We ran HSE06 hybrid DFT on rhombohedral ordered GaAs₀.₅Sb₀.₅ (R-3m) (fixed Al₂AsSb cell) and found that its DOS within ~0.2 eV of EF is 0.375 states/eV per atom and its average Fermi velocity is 10.86 10⁵ m/s.

When rhombohedral BiAlZn₂O₆ (R3) (-3% biaxial strain parallel to (11-20)) is calculated with DFT (PBEsol), the E_strained − E_unstrained is 16.79 meV/atom and the avg. in-plane stress (+ = tension) is -8.652 GPa.

We ran PET-OMAD-S (machine-learned potential) on hexagonal AlRuY (P-62m) and found that its B0 is 113 GPa.

When Sc4Zn3Ga (R-3m) is calculated with DFT-LDA, the calculated energy gap is 0.00 eV.

When trigonal Al₂Pt₂LaSc (P-3m1) (4 GPa) is calculated with MACE-MPA-0 (machine-learned potential) (remark: without LO-TO splitting), the ω_max(Γ) is 316 cm^-1.

When tetragonal SnCuAg₂S₄ (I-4) is calculated with vdW-DF3-opt2, the DOS within ~0.2 eV of EF is 0.626 states/eV per atom.

We ran HLE17 on tetragonal MgGeN₂ (I-42d) and found that its hole eff. mass (directional harmonic avg.) is 0.648 m0.

When rhombohedral Zr₃N₂ (R-3m) (1.5 GPa) is calculated with SCAN+rVV10, the V/N is 14.4 Å3/atom.

We ran HSE06 hybrid DFT on TiTaMoAl (Pmmm) and found that its ΔEf is -0.21 eV atom⁻¹.

When monoclinic TlWOBr₄ (C2/m) is calculated with rVV10, the B0 is 33 GPa.

When unstrained SnO2 (P42/mnm) is measured, the thermal conductivity is 0.302 W/(cm K), or 30.2 W/(m K) (ceramic, 310.5 K, 98 wt% SnO2, bulk density 6.56 g/cm3) and the thermal conductivity is 98 W/(m K) (along c, 300 K). When unstrained SnO2 (rutile, P42/mnm) is measured, the thermal conductivity is 55 W/(m K) (in the basal plane). When rutile SnO2 (P42/mnm) (+2.4% biaxial strain in the (110) plane) is calculated with r2SCAN meta-GGA, the lowest zone-center optical phonon frequency (negative if imaginary) is 140.9 cm^-1, the orientation-averaged phonon thermal conductivity at 300 K is 32.74 W m-1 K-1, the κL (⊥ c, 300 K) is 28.74 W m-1 K-1, the lattice thermal conductivity κL along c at 300 K is 40.73 W m-1 K-1 and the average κL at 300 K (isotopically pure) is 34.13 W m-1 K-1.

When monoclinic PoTe₃Se₈ (P2/m) is calculated with vdW-DF2, the V/N is 32.1 Å3/atom.

We ran BEEF-vdW on InGa (P21/m) and found that its V/N is 24.3 Å3/atom.

We ran HSE03 on Rb2PdH6 (Fm-3m) and found that its calculated direct band gap is 4.276 eV.

We ran DFT (PBEsol) on CsK2Ag3Sb2 (R-3m) and found that its Voigt–Reuss–Hill shear modulus is 12.32 GPa, its Young's modulus (Voigt–Reuss–Hill average) is 31.05 GPa, its second-order elastic constant C11 is 37.06 GPa, its second-order elastic constant C12 is 13.15 GPa and its second-order elastic constant C13 is 14.54 GPa.

When hexagonal AlTaTiC (P-6m2) is calculated with DFT (PBEsol), the DOS within ~0.2 eV of EF is 0.359 states/eV per atom and the structural energy difference relative to the P63mc form is 1.01 meV/atom.